## Ti₅Ta₃C₄ (space group R3m)
r2SCAN+SOC results
remark: doubtful: the average over energy may be far from the value at the Fermi level itself, and can even change the other way
density of states within about 0.4 eV of the Fermi energy: 0.607 states/eV per atom

## MoSi2-type Au₂Al, As(Al) defect, sublattice concentration 1/9
hybrid DFT (HSE06) results
density of states within about 0.4 eV of the Fermi energy: 0.220 states/eV per atom

## MgCd₂Y₃PtCu₂ (space group Amm2)
DFT (r2SCAN) results
density of states within about 0.4 eV of the Fermi energy: 0.770 states/eV per atom
ΔE_mix vs. P6̄2m Mg₃Y₃PtCu₂ and P6̄2m Cd₃Y₃PtCu₂: -7.975 meV/atom

## YIrInGa₄ (space group P4/mmm), In(Ga)⁰ defect, supercell size: 28 atoms
mBEEF results
density of states within about 0.4 eV of the Fermi energy: 0.287 states/eV per atom

## SrIrZn₂ (space group R3m), La(Sr) defect, sublattice concentration 1/8
vdW-DF-C09 results
remark: doubtful
density of states within about 0.4 eV of the Fermi energy: 0.457 states/eV per atom

## CoPd (space group P3m1)
DFT (r2SCAN) results
density of states within about 0.4 eV of the Fermi energy: 0.873 states/eV per atom
spin polarisation of the electronic states near the Fermi level: -57.80 %
maximum local spin moment: 2.089 μ_B
measured: Co0.5Pd0.5 (alloy, Fm-3m): ordered moment 1.97 μB (for Co, magnetic diffuse neutron scattering)

## Mg₇In₂Ga₂ (space group C2/m)
hybrid DFT (HSE06) results
density of states within about 0.4 eV of the Fermi energy: 0.311 states/eV per atom

## YCu₂O₄ (space group C2/c)
TM results
remark: doubtful: the cells may differ in a second way, such as a distortion that only some of them made, so their differences needn't come from the stated change
density of states within about 0.4 eV of the Fermi energy: 0.283 states/eV per atom
spin polarisation of the electronic states near the Fermi level: 59.02 %
maximum local spin moment: 0.310 μ_B

## VAu₃ (space group Pmmn)
DFT (r2SCAN) results
density of states within about 0.4 eV of the Fermi energy: 0.651 states/eV per atom
maximum local spin moment: 2.366 μ_B

## La₃Ga₃Al (space group P1̄), Sr(La) defect (next to 4 Al and 7 Ga), sublattice concentration 1/12
DFT (r2SCAN) results
remark: doubtful: the cells may differ in a second way, such as a distortion that only some of them made, so their differences needn't come from the stated change
density of states within about 0.4 eV of the Fermi energy: 0.694 states/eV per atom

## Rh₂Co₃ (space group P6̄m2)
v2-sregTM results
density of states within about 0.4 eV of the Fermi energy: 1.121 states/eV per atom
spin polarisation of the electronic states near the Fermi level: -24.75 %
maximum local spin moment: 1.822 μ_B

## VRh3 (space group Pm-3m)
optB88-vdW results
density of states within about 0.4 eV of the Fermi energy: 0.771 states/eV per atom

## Hf₂Pt₂Se₅Te₃ (space group Pm), v(Pt)⁰ defect (next to 3 Se and 3 Te), supercell size: 24 atoms
rVV10 results
density of states within about 0.4 eV of the Fermi energy: 0.297 states/eV per atom

## ScZrIn (space group P6₃/mmc), Zn(In) defect, sublattice concentration 1/12
hybrid DFT (HSE06) results
remark: doubtful: the cells may differ in a second way, such as a distortion that only some of them made, so their differences needn't come from the stated change
density of states within about 0.4 eV of the Fermi energy: 0.782 states/eV per atom

## Ag₂CuInS₄ (space group I4̄), v(Ag)⁰ defect (site 2 of 2), supercell size: 32 atoms
r2SCAN+SOC results
density of states within about 0.4 eV of the Fermi energy: 0.691 states/eV per atom

## Y₂BiO₂ (space group I4/mmm), Cd(Y) defect, 25% Cd doping
DFT (r2SCAN) results
density of states within about 0.4 eV of the Fermi energy: 0.214 states/eV per atom

## Co6NiCu3 (space group P3m1), Mn substituting for Cu (site 2 of 3), 16.7% Mn
DFT (PBEsol) results
density of states within about 0.4 eV of the Fermi energy: 1.027 states/eV per atom
spin polarisation of the electronic states near the Fermi level: -40.74 %
M_tot per cell: 17.77 μ_B
maximum local spin moment: 1.641 μ_B

## Sr₄PtPd₅P₆ (space group Immm)
hybrid DFT (HSE06) results
density of states within about 0.4 eV of the Fermi energy: 0.251 states/eV per atom

## Cs2WClBr5 (space group I4mm), neutral W-on-Br antisite (site 1 of 2), 36-atom cell
rev-vdW-DF2 results
density of states within about 0.4 eV of the Fermi energy: 0.724 states/eV per atom

## W3P2N (space group P-62c)
vdW-DF2 results
density of states within about 0.4 eV of the Fermi energy: 0.495 states/eV per atom

## Ca₄Pd₂N (space group I4/mmm), P(N) defect, sublattice concentration 1/5
r2SCAN+rVV10 results
density of states within about 0.4 eV of the Fermi energy: 0.428 states/eV per atom

## Co3NiCu4 (space group Amm2)
DFT (PBEsol) results
density of states within about 0.4 eV of the Fermi energy: 0.909 states/eV per atom
spin polarisation of the electronic states near the Fermi level: -59.91 %
maximum local spin moment: 1.562 μ_B

## AlB2-type chromium diboride, Re(Cr) defect, sublattice concentration 1/8
DFT (PBEsol) results
density of states within about 0.4 eV of the Fermi energy: 0.656 states/eV per atom
spin polarisation of the electronic states near the Fermi level: 44.04 %
M_tot per cell: 7.902 μ_B
maximum local spin moment: 1.110 μ_B

## gamma-TiCu
optPBE-vdW results
density of states within about 0.4 eV of the Fermi energy: 0.619 states/eV per atom

## Mg₃RuPd₂InGe₂ (space group Amm2)
DFT (r2SCAN) results
density of states within about 0.4 eV of the Fermi energy: 0.384 states/eV per atom
G_VRH: 38.71 GPa
modulus of elasticity (Hill average): 103.5 GPa
ΔE_mix vs. P6̄2m Mg₃RuPd₂Ge₃ and P6̄2m Mg₃RuPd₂In₃: -5.162 meV/atom
isotropic Poisson ratio (VRH): 0.336
polycrystalline longitudinal sound velocity: 4.705 km s⁻¹

## Si₃C₂Ge (space group P4̄m2), Fᵢ⁰ defect, supercell size: 48 atoms
hybrid DFT (HSE06) results
density of states within about 0.4 eV of the Fermi energy: 0.130 states/eV per atom

## AlGa (space group Amm2), Si(Al) defect (next to 8 Al and 2 Ga), sublattice concentration 1/15
DFT (r2SCAN) results
density of states within about 0.4 eV of the Fermi energy: 0.357 states/eV per atom

## delta-Al₃Ni₂ (space group P3̄m1)
HSE12 results
density of states within about 0.4 eV of the Fermi energy: 0.194 states/eV per atom

## TaNb₅Co₇ (space group R3m), Sn(Nb) defect (site 5 of 5), 20% Sn doping
HSE03 results
remark: doubtful: the cell isn't fully relaxed
density of states within about 0.4 eV of the Fermi energy: 0.630 states/eV per atom
spin polarisation of the electronic states near the Fermi level: -5.84 %
M_tot per cell: 14.57 μ_B
maximum local spin moment: 2.126 μ_B

## PtZn₂Al (space group P6₃/mmc), Si(Al) defect, sublattice concentration 1/8
AM05 results
density of states within about 0.4 eV of the Fermi energy: 0.202 states/eV per atom

## CaLaPt₂Ni₆B₂ (space group P6/mmm)
SG4 results
density of states within about 0.4 eV of the Fermi energy: 0.450 states/eV per atom

## Au₂CuIn₂Sn (space group P4̄m2), Pb(In) defect (4-fold site), sublattice concentration 1/8
HISS results
density of states within about 0.4 eV of the Fermi energy: 0.304 states/eV per atom